Formula	Space group	System	Theory	Result	lab value
Pb2GaTaN4	P4mm	P = 3 GPa	DFT-LDA	calculated smallest direct gap 0.784 eV	-
rhombohedral perovskite potassium niobate	-	-	DFT (PBE)	lowest optical phonon at the zone centre (negative if imaginary) 173.7 cm⁻¹; mean electronic relative permittivity 5.122	KNbO3 (Amm2): electronic permittivity 4.69
CoNi3Ge2Si2	Pm	biaxial ε_∥ = -1.5%, (001) plane	DFT-LDA	density of states within about 0.2 eV of the Fermi level 0.314 states/eV per atom	-
ordered YIn0.5Ga2.5	I4/mmm	same cell size and shape as Y2Al5In	DFT (PBE)	calculated band gap 0.0 eV	-
ZrSSe	-	two-dimensional structure, same cell size and shape as SnSSe	r2SCAN+rVV10	electron affinity 5.3 eV	-
Al3SbPAs	P3m1	-	DFT (PBE)	volume 25 Å³/atom	-
ordered ZrS1.25Se0.75	-	two-dimensional structure	r2SCAN meta-GGA	hole mass (harmonic mean over directions) 0.236 m_e	-
zirconium ditelluride	P-3m1	-	DFT-LDA	formation energy -0.9 eV/atom	formation enthalpy -294.1 kJ/mol (powder, 298.15 K, fluorine combustion calorimetry)